| Compound | Symmetry | System | Functional | Remark | Result | experiment |
|---|---|---|---|---|---|---|
| MnCoAlSi | F-43m | - | PBE | - | wavenumber of the lowest-lying optical phonon at the Brillouin zone centre (negative if imaginary) 237.4 cm-1 | - |
| Dy6Ni2Ga | Immm | - | PBE | - | formation energy -0.37 eV/atom | - |
| ScInYGaN4 | P2/m | - | PBEsol | doubtful: the gap is so narrow that the bands may be inverted | harmonic average of the effective mass of holes over crystal directions 0.513 m_0 | - |
| GaBP2 | P-4m2 | - | GW (G0W0@PBE) | - | theoretical energy band gap 1.22 eV | - |
| Sb2STe2 | - | nanosheet, +2.4% biaxial strain in its plane | PW91 | - | electron affinity 4.63 eV | - |
| PtCu5Sn6 | C2/m | - | MACE-MPA-0 (machine-learned potential) | - | formation energy -0.12 eV/atom | - |
| TlO4Cl | F-43m | - | LDA | - | cell volume per atom 16.6 Å^3/atom | volume = 18.36 Å³/atom (diffraction) |
| willemite-II Si3N4 | I-43d | +1.5% uniaxial strain along [111] | PET-OMat-S+D3(BJ) (machine-learned potential) | - | ΔE vs. the undeformed cell 3.400 meV per atom; uniaxial tensile stress (negative in compression) 7.478 GPa | - |
| alpha-cristobalite silicon dioxide | - | - | PET-MAD-S 1.6 (machine-learned potential) | - | structural energy difference relative to the C2/c form -2.59 meV per atom | - |
| K6ZnS4 | P63mc | +1.5% uniaxial strain along [11-20], other dimensions held | PBE | doubtful | harmonic average of the effective mass of holes over crystal directions 1.343 m_0 | - |
| AuCu3Sn4 | C2/m | +1.5% shear strain between [010] and [100] | PBEsol | - | near-Fermi-level density of states (DOS, window half-width ≈ 0.2 eV) 0.317 states/eV per atom; ΔE vs. the undeformed cell 0.485 meV per atom | - |
| PdInSn | Amm2 | - | PET-OMat-S (machine-learned potential) | - | wavenumber of the lowest-lying optical phonon at the Brillouin zone centre (negative if imaginary) 66.29 cm-1 | - |
| D1a WNi4 | - | - | PBEsol | - | unit-cell parameter a 5.667 Å; c-axis length 3.510 Å; mass density 12.33 g/cm³; average nearest-neighbor distance ⟨dNN⟩ 2.503 Å | a = 5.73 Å (tI10) |
| WSiC2 | Cm | - | r²SCAN | - | unit-cell parameter a 26.91 Å; b-axis lattice constant 3.086 Å; c-axis length 5.601 Å; mass density 8.438 g/cm³; average nearest-neighbor distance ⟨dNN⟩ 1.919 Å; β angle of the conventional unit cell 93.47 ° | - |
| Rb4ZnPAs | R3m | - | MACE-MPA-0 (machine-learned potential) | - | wavenumber of the lowest-lying optical phonon at the Brillouin zone centre (negative if imaginary) 32.57 cm-1 | - |
| α-sodium metaaluminate | R-3m | +1.2% biaxial strain in the (0001) plane | PBEsol | - | average electron effective mass 0.37 m_0 | - |